DFT results

* Rb3Bi [P63/mmc], (0001) surface, 17.4 Å film: PBE (remark: doubtful) vacuum work function 2.18 eV
* β-Ge3N4 [P63/m], (0001) surface, 7.8 Å film: PBE IP 5.93 eV
* La$_{3}$LuTe$_{12}$, two-dimensional (2D) nanosheet: PBE (remark: doubtful) N(E) within ~0.4 eV of E$_{F}$ 0.274 states/eV per atom
* (11-20) InBAs$_{2}$ surface [R3m], 3.8 Å thin film: PBEsol calculated direct band gap 1.169 eV
* CdZn$_{5}$Te$_{3}$Se$_{3}$ [Cm]: LDA orientationally averaged effective hole mass (harmonic average) 0.208 m_0
* Ag$_{5}$HgSn$_{2}$ [Pm], In$_\text{Sn}$ defect (site 1 of 2), 1/8 substitution: PET-MAD-S 1.6 (machine-learned potential) substitutional energy -0.33 eV
* GaAlNAs [P3m1], V$_\text{N}^{0}$ defect, 36-atom supercell, referenced to the pure elements: PBE+D4 (remark: doubtful: it includes the strain energy of another functional's geometry) E$_{form}$ 1.58 eV
* chalcopyrite BeSiN2 [I-42d], (110) surface, 7.2 Å film: RPBE (remark: doubtful: it includes the strain energy of another functional's geometry) surface energy γ 2.23 J m-2
* Be$_{2}$B, (111)-oriented film, ~11 Å thick, outermost Be replaced by Ti: PBE magnetic moment per atom 0.14 μ_B/atom
* ilmenite-type LiTaO$_{3}$: PBE static ε$_{r}$ 22.7 [measured: LiTaO3 (LiNbO3 type, R3c): static permittivity = 47 (single crystal)]
* PtAl$_{2}$ [I4/mmm], Ag$_\text{Pt}$ defect, 1-in-8 doping, with +1% equibiaxial strain parallel to (001): PBEsol N(E) within ~0.4 eV of E$_{F}$ 0.396 states/eV per atom
* HfSnSi2O8 [I-4m2]: PBE electron effective mass m* 0.43 m_0
* A15 V$_{3}$Si: SevenNet-0 (machine-learned potential) volume per atom 13.0 Å^3/atom [measured: volume = 13.15 Å³/atom (diffraction)]
* matlockite-type BaFCl [P4/nmm], O substituting for F, 12.5% O: PBE total spin moment m$_{s}$ of the cell 1 Bohr magnetons, maximum site-projected spin moment 0.469 Bohr magnetons
* (110) beta-tin Si surface, 11.8 Å thin film: PET-OMat-S (machine-learned potential) surface energy γ 1.08 J m-2 [measured: Si (Fd-3m): surface energy = 1.81 J/m² (single crystal, (110) face, double cantilever beam)]
* chalcopyrite CuGaSe$_{2}$: r2SCAN+D3(BJ) calculated direct band gap 0.317 eV [measured: band gap = 1.67 eV (chalcopyrite)]
* GaAlN$_{2}$ [P1], C$_\text{N}$ defect (site 3 of 6), 1/12 substitution: PBEsol (remark: doubtful: it relaxed to a cell whose proportions differ from the given one's by over 8%) total spin moment m$_{s}$ of the cell 0.856 Bohr magnetons, maximum site-projected spin moment 0.227 Bohr magnetons
* InAlO$_{3}$ [R3c], H$_\text{i}^{0}$ defect, 40-atom supercell, referenced to the pure elements: PET-OMat-S (machine-learned potential) E$_{form}$ 1.38 eV
* Y2TaNbO8 [C2], neutral Nb-on-Y antisite (site 1 of 2), 24-atom cell: PBE (remark: doubtful: the moment doesn't fit the electron count, so bands are partly filled on this k-mesh) total spin moment m$_{s}$ of the cell 1.292 Bohr magnetons, maximum site-projected spin moment 1.371 Bohr magnetons
* (10-10) Ga$_{3}$PAs$_{2}$ surface [P6$_{3}$mc], 10.2 Å thin film: PBE+D3 IP 4.91 eV
* (11-20) SnGe$_{3}$ surface [R3m], 8.3 Å layer with hydrogen surface passivation: PBEsol conduction band minimum below the vacuum level 3.72 eV
* In2AlN3 [P3m1], neutral In-on-Al antisite (site 2 of 2), 36-atom cell: r²SCAN mean radial shift ⟨Δr⟩ of the defect's first neighbours (negative if inward) 0.214 Å, largest atomic shift in the host crystal 0.234 Å
* (100) W$_{2}$MoGe$_{2}$Si$_{4}$ surface [Fmm2], 6.9 Å thin film: r²SCAN vacuum work function 4.33 eV
* trigonal As1 Br1 Cu2 (11-20) surface [P3m1], 5.3 Å thick film: PBEsol calculated E$_{gap}$ 0.31 eV